DFT results

compound	symmetry	system	method	remark	result	measured
rhombohedral Mg2GeZn2O5	R3m	-	GGA-PBEsol	-	calculated lowest direct band-gap energy E_dir 0.971 eV	-
BeC2	P42/mnm	-	HSE06 hybrid DFT	-	calculated band-gap energy 2.67 eV	-
ZnTaVO6	P1	-	GGA-PBEsol	-	static k value 11.5	-
LaAu4Zn	F-43m	on the lattice of LaPt4Zn	BLYP	-	DOS within ~0.2 eV of E_F 0.514 states/eV per atom	-
Mg2CdHgS2Se2	Pmm2	-	HSE06 hybrid DFT	-	volume per atom 25.9 Å³/atom	-
orthorhombic W2Ti	Cmmm	-	r2SCAN meta-GGA	-	electrical resistivity at 300 K 16.7 uOhm cm	-
AlSnTe3	P-31m	+1% biaxial strain in the (0001) plane	RS-DDH	-	calculated lowest direct band-gap energy E_dir 1.134 eV	-
cubic Ca6InGaO2	Fm-3m	-	r2SCAN meta-GGA	doubtful: the cell and its end members may not have kept one structure	alloy formation enthalpy from the Pm-3m parent compounds Ca3InO and Ca3GaO 2.677 meV per atom	-
monoclinic Pb4Sn2S2Te3Se	C2	-	PET-OMat-S (machine-learned potential)	-	volume per atom 31.1 Å³/atom	-
orthorhombic Na4Au2PBi	Amm2	-	HSE06 hybrid DFT	without LO-TO splitting	highest phonon wavenumber at q = 0 (without LO–TO splitting) 314 cm-1	-
rhombohedral BaB2HfO6	R-3	-	HSE06 hybrid DFT	-	minimum optical phonon frequency ω_min at the Γ point (imaginary modes negative) 81.40 cm-1	-
rhombohedral ScCuOS	R-3m	-	MACE-MPA-0 (machine-learned potential)	-	Voigt–Reuss–Hill shear modulus 55.34 GPa; Young's modulus E in the Hill approximation 142.8 GPa; stiffness matrix element C11 185.2 GPa; stiffness matrix element C12 93.38 GPa; stiffness matrix element C13 69.89 GPa; stiffness matrix element C33 185.2 GPa	-
tetragonal Ga2Al3N5	I4/mmm	-	r2SCAN meta-GGA	-	volume per atom 8.7 Å³/atom	-
cubic Na3AuO	Pm-3m	(001) biaxial strain, ε = +3%	GGA-PBEsol	without LO-TO splitting	highest phonon wavenumber at q = 0 (without LO–TO splitting) 405 cm-1	-
orthorhombic LaScO3	Pnma	-	DD-RSH-CAM	-	calculated band-gap energy 7.36 eV	band gap 6.0 eV (onset of optical conductivity)
monoclinic SrInGe	C2/m	-	GGA-PBEsol	-	volume per atom 26.1 Å³/atom	-
trigonal BaZrV2O8	P-3m1	-	GGA-PBEsol	-	average electron effective mass 1.07 mₑ	-
tetragonal NaAlGeO4	I-4	-	SevenNet-l3i5 (machine-learned potential)	-	enthalpy of formation -2.24 eV atom⁻¹	-
tetragonal SrNiSi	P4/nmm	-	HISS+SOC	-	calculated band-gap energy 0.00 eV	-
cubic Zr3Te	Pm-3m	-	MACE-MPA-0 (machine-learned potential)	-	enthalpy of formation -0.35 eV atom⁻¹	-
ferroelectric LiNbO3	-	(11-20) biaxial strain, ε = -0.5%	PET-OMat-S (machine-learned potential)	-	minimum optical phonon frequency ω_min at the Γ point (imaginary modes negative) 132.7 cm-1	-
tetragonal Zr2AuGa	P4/mmm	-	r2SCAN meta-GGA	-	DOS within ~0.2 eV of E_F 0.765 states/eV per atom; average Fermi velocity 4.152 10⁵ m/s; direction-averaged ω_p 4.920 eV; Drude ħω_p (ab-plane component) 5.520 eV; Drude plasma frequency for light polarized along c 3.416 eV; direction-averaged ρλ 10.16 10⁻¹⁶ Ω m²	-
VSeBr	P21/m	at 2 GPa	rVV10	doubtful: it relaxed to a cell whose proportions differ from the given one's by over 8%	magnetic moment 0.04 μ_B/atom	-
orthorhombic YNiC2	Amm2	-	PET-OMAD-S (machine-learned potential)	-	incompressibility 166 GPa	-